Calculated properties

PBEsol predicts that scheelite-type ZrGeO₄ has a volume of 10.4 Å^3/atom. In experiments on it, the volume is 10.41 Å³/atom (diffraction).
PBE+rVV10L predicts that NiRuSi₄ (nickel ruthenium silicide) [P4/mmm, No. 123] (remark: doubtful: it includes the strain energy of another functional's geometry) has an excess enthalpy over a mechanical mixture of Fm-3m NiSi₂ and Fm-3m RuSi₂ of -55.48 meV per atom.
SCAN gives ordered Na₀.₇₅Li₀.₂₅VO₃ [C2, No. 5] (remark: doubtful: it includes the strain energy of another functional's geometry) an excess enthalpy over a mechanical mixture of C2/c NaVO₃ and C2/c LiVO₃ of -0.002 meV per atom.
WC predicts that the Ru-Cu-Al compound RuCu₂Al₆ [P-3m1, No. 164] has a near-Fermi-level density of states (DOS, window half-width ≈ 0.4 eV) of 0.379 states/eV per atom.
PBEsol gives the (11-20) surface of KScO2 [R-3m] (7.9 Å film) an electron affinity of 0.36 eV.
PET-OMat-S (machine-learned potential) gives C substituting for As in InAlPAs [P3m1] (1 in 9) an energy of substitution of 2.07 eV.
PBE gives the (010) surface of Na2S [Pnma] (10.8 Å film) an electron affinity of 2.29 eV.
LAK gives a sulfur-on-boron substitution in α-MoB₂ (1 in 16) a near-Fermi-level density of states (DOS, window half-width ≈ 0.4 eV) of 0.250 states/eV per atom.
PBEsol gives a (010)-oriented surface of Ge₂SiN₄ [P2₁/m, No. 11] (4.5 Å film) a calculated lowest direct bandgap of 0.569 eV.
LDA gives a neutral selenium-on-sulfur antisite defect (site 1 of 3) in a sheet of HfSSe (27-atom cell) an electron affinity of 5.31 eV.
r²SCAN predicts that MgMn6Sn5Ge [P6mm] has a calculated density of 6.984 g/cm³, a nearest-neighbor distance averaged over all atoms of 2.773 Å, a lattice parameter a of 5.523 Å, a unit-cell parameter c of 9.181 Å, a mean nearest-neighbour (NN) distance of tin for a coordination number of 6 of 2.803 Å and a mean nearest-neighbour (NN) distance of germanium for a coordination number of 6 of 2.813 Å.
PBEsol predicts that InSb-I has a volume of 34.7 Å^3/atom. As measured, it has a volume of 34.12 Å³/atom (diffraction).
r²SCAN gives a (001)-oriented surface of cubic V₄GaS₈ (9.6 Å film) (remark: doubtful: it includes the strain energy of another functional's geometry) a surface formation energy of 0.36 J/m^2.
PBEsol predicts that the (001) surface of Mg2Zn [C2/m] (14.2 Å film) has a surface formation energy of 0.82 J/m^2.
PBEsol predicts that ordered Zr₀.₅Ti₀.₅O₂ [I4₁md, No. 109] has an E_form of -3.26 eV per atom. Experiment gives ZrTiO4 (Pbcn) a formation enthalpy of -2024.1 kJ/mol (298 K).
PET-OMat-S (machine-learned potential) gives a neutral Mo-on-W antisite in WMoCuAl5 [Cmmm] (under +1.5% of biaxial strain in the (110) plane (on the ordered crystal's own axes), 32-atom cell, from the pure elements) a defect formation energy of -0.47 eV.
LDA predicts that MgCdZn₄O₆ (magnesium cadmium zinc oxide) [Cm, No. 8] has a hole effective mass (harmonic mean over directions) of 0.532 mₑ.
LDA predicts that a (10-10) surface slab of GaN (gallium nitride) (about 8 Å thick, with In for the outermost Ga) has an ionization potential of 5.14 eV.
PBE+D3(BJ) predicts that MgCdZn2S4 [P3m1] has a hole effective mass (harmonic mean over directions) of 0.526 mₑ.
PBE+D3(BJ) predicts that an isolated sheet of Hg₃B₂O₆ [R-3c, No. 167] (2 layers) has an electron affinity of 3.57 eV.
r²SCAN predicts that a neutral silicon-site vacancy (site 1 of 9) in Si₃C [P3m1, No. 156] (36-atom cell, C-rich) has a defect formation energy of 0.21 eV.
PET-OMat-S (machine-learned potential) predicts that ordered In₀.₅Ga₀.₅Sb [Cm, No. 8] has a volume of 26.4 Å^3/atom.
PBE+D3(BJ) predicts that an isolated sheet of LaScTe₃ (lanthanum scandium telluride) [P3m1, No. 156] (3 layers) has a nearest-neighbor distance averaged over all atoms of 2.884 Å, a vertical height h between the lowest and highest atoms of 28.58 Å and an average spacing between neighboring layers of 10.58 Å.
HSEsol predicts that an indium-on-germanium substitution (site 2 of 3) in Ge₃BrI₅ [P3m1, No. 156] (8.33% In) (remark: doubtful) has a net μ_spin per cell of 0.500 Bohr magnetons and a max. atomic spin moment ms of 0.176 Bohr magnetons.